Calculated properties

r2SCAN meta-GGA gives CuPtFeCrW₄ in I4/mmm a theoretical density of 16.02 g/cm3, an energy relative to the most stable decomposition products of 218 meV per atom, an E_coh per atom of 6.10 eV/atom and a density of states at the Fermi level of 0.46 per eV per atom. r²SCAN+rVV10 predicts that monoclinic copper difluoride in P2₁/c has a cell volume per atom of 11.3 Å³/atom. In the lab, it shows a volume of 11.45 Å³/atom (diffraction). r²SCAN+U predicts that ReTiO₄ in I4₁md has an enthalpy of formation of -2.43 eV/atom. r²SCAN+rVV10 gives WRuO₄N in P1̄ a cell volume per atom of 11.6 Å³/atom. HSE06 hybrid DFT gives Cu₂NOF₅ in Cc an average altermagnetic spin splitting (HSE06) of 0.073 eV. r2SCAN meta-GGA predicts that Ca3AsN in Pnma has a theoretical density of 3.26 g/cm3, an energy relative to the most stable decomposition products of -132 meV per atom and an E_coh per atom of 4.08 eV/atom. HSE06 hybrid DFT predicts that PbAlF7 in Imma has a calculated minimum direct energy gap of 5.55 eV. r2SCAN meta-GGA predicts that a (210) slab of Ru₂Sr₂O₇ in Fd3̄m has a surface energy γ of 1.14 J/m^2. r2SCAN meta-GGA gives Zr₂AlMn₂YN₆ in Cm a cell volume per atom of 12.7 Å³/atom. r2SCAN meta-GGA predicts that RuPtCu₂O₅ in P2/m has a theoretical density of 8.24 g/cm3, an energy relative to the most stable decomposition products of 63 meV per atom, an E_coh per atom of 4.58 eV/atom and a density of states at the Fermi level of 0.22 per eV per atom. r2SCAN meta-GGA predicts that ZrSnGe2 in Cmcm has a theoretical density of 7.31 g/cm3, an energy relative to the most stable decomposition products of 146 meV per atom, an E_coh per atom of 4.50 eV/atom and a density of states at the Fermi level of 0.30 per eV per atom. r2SCAN meta-GGA gives PbTcNa₂ in P6̄m2 a theoretical density of 5.76 g/cm3, an energy relative to the most stable decomposition products of 49 meV per atom, an E_coh per atom of 2.94 eV/atom and a density of states at the Fermi level of 0.48 per eV per atom. PET-MAD, harmonic, on a structure that the potential relaxed and DFT didn't gives YSbSe₄ in Pmn2₁ a frequency of the softest zone-centre optic mode with a machine-learning interatomic potential (negative when imaginary) of 26 cm-1, a highest zone-centre mode wavenumber from an ML force field neglecting LO/TO splitting of 278 cm-1, a lowest phonon frequency at cell-doubling wavevectors from a machine-learning potential (negative if imaginary) of 17 cm-1, a most negative phonon frequency (MLIP, 0 if no imaginary modes) of 0 cm-1, a maximum phonon frequency (machine-learning potential) of 284 cm-1 and an average vibrational frequency calculated with a machine-learned force field of 124 cm-1. r²SCAN+U predicts that FePtInO5 in Cc has a total magnetic moment per atom of 0.00 μB/atom. r2SCAN meta-GGA gives WSnSr₂O₆ in R3̄ an enthalpy of formation of -2.62 eV/atom. HSE06 hybrid DFT gives MgSO3·5H2O in P1 a calculated minimum direct energy gap of 6.72 eV.